DFT results

[HISS] RhPdCu6 (P4/mmm) (remark: doubtful): density of states within about 0.2 eV of the Fermi level = 0.302 states/eV per atom
[r2SCAN] Ba2SrCaSe4 (P2/m) (remark: without LO-TO splitting): highest zone-center phonon frequency = 184 cm-1
[PET-MAD-S 1.6 (machine-learned potential)] HfRu2P2 (I4/mmm): bulk modulus = 204 GPa
[PBEsol] Cu2HgGeS2Te2 (Fmm2), +1.6% biaxial strain in the (010) plane, other dimensions held: lowest optical phonon at the zone centre (negative if imaginary) = 23.97 cm⁻¹
[PET-OMat-S (machine-learned potential)] BeHgGe2As4 (I-42m): shear modulus (Hill average) = 34.85 GPa, Young's modulus (Hill average) = 87.52 GPa, elastic constant C11 = 95.76 GPa, elastic constant C12 = 44.54 GPa, elastic constant C13 = 42.92 GPa, elastic constant C33 = 85.99 GPa
[r2SCAN] chalcopyrite CuBSe2 (I-42d), -3% biaxial strain in the (100) plane: volume = 16.4 Å³/atom
[PBEsol] NbMo2C2N (Amm2): bulk modulus = 357 GPa
[r2SCAN+SOC] MoPt2 (Immm), -1% axial strain in the [010] direction: theoretical band gap = 0.00 eV
[r2SCAN] Nb2PdSi2 (Immm), -1.5% axial strain in the [100] direction: density of states within about 0.2 eV of the Fermi level = 0.311 states/eV per atom, energy relative to the unstrained cell = 2.500 meV/atom, uniaxial stress, positive in tension = -3.471 GPa
[PBEsol] GaAlAs2 (Cm) (remark: without LO-TO splitting): highest zone-center phonon frequency = 364 cm-1
[LC-ωPBE] Ba2CuAgO8 (P1): shear modulus (Hill average) = 21.24 GPa, Young's modulus (Hill average) = 56.86 GPa, highest zone-centre vibration of the computed cell = 1339 cm⁻¹, energy of mixing from BaCuO4 and BaAgO4 in the P-1 structure = 4.760 meV/atom, Poisson's ratio (Hill average) = 0.339, longitudinal speed of sound in a polycrystal = 4.034 km/s
[PET-OMAD-S+D3(BJ) (machine-learned potential)] Cs3RbPd2Se4 (C2): elastic Debye temperature = 172.6 K
[r2SCAN] Ta2VCo2Ni (C2/m): mean distance from the Ni site to its 6 nearest neighbours = 2.410 Å
[r2SCAN] ScRhZn4 (F-43m), uniaxial [001] strain of +2.4%, laterally clamped (remark: doubtful): static dielectric constant = 62.0
[PBEsol] Sn4GeSi3 (Cm): volume = 27.3 Å³/atom
[PBEsol] Zr2RuIn (P4/mmm): density of states within about 0.2 eV of the Fermi level = 0.800 states/eV per atom
[MACE-MPA-0+D3(BJ) (machine-learned potential)] LaPtI (P-3m1), +0.75% biaxial strain in the (0001) plane: energy relative to the unstrained cell = 0.736 meV/atom, mean in-plane stress, positive in tension = 0.493 GPa
[PBEsol] Ba2SrRuO6 (I4/m) (remark: not the ground state): lowest optical phonon at the zone centre (negative if imaginary) = 23.46 cm⁻¹
[PBEsol] ScCuCoGa (F-43m): theoretical band gap = 0.00 eV
[PBEsol] K2LiYI6 (R3): formation energy = -1.58 eV/atom
[r2SCAN] NbTa2VC2 (Pm): electron-phonon coupling constant λ = 0.213, electrons' mean free path at 300 K = 11.92 nm
[r2SCAN] CuPd (P3m1), on the lattice of RhPd: theoretical band gap = 0.00 eV; vs experiment: unstrained CuPd (Pm-3m): band gap = 0 eV (metallic, no gap)
[PET-OMat-S (machine-learned potential)] Cd2HgZnSTe3 (Amm2) (remark: without LO-TO splitting): highest zone-center phonon frequency = 223 cm-1
[r2SCAN] Ga3PSb2 (P3m1): lattice constant a = 4.183 Å, lattice constant c = 10.26 Å, density = 5.168 g/cm³, mean distance to the nearest neighbour = 2.504 Å, shortest distance from P to its first shell of neighbours = 2.361 Å, longest distance from P to its first shell of neighbours = 2.510 Å